Computed values

[r2SCAN+rVV10] Mg2PBr (Pna21): ρ_calc = 2.48 g/cm³, cohesive energy per atom = 3.14 eV/atom
[DFT (PBEsol)] Be₃Co₂Sc (P6/mmm): ρ_calc = 4.86 g/cm³, D(EF) = 0.87 per eV per atom
[r2SCAN+rVV10] RbMgAs (P4/nmm): total magnetic moment per atom = 0.00 μB per atom
[HSE06 hybrid DFT] rubidium germanium trichloride (P-3m1): calculated min. direct gap = 4.94 eV; vs measured: RbGeCl3 (P21/m): optical gap 3.9 eV (powder, UV-visible absorption edge)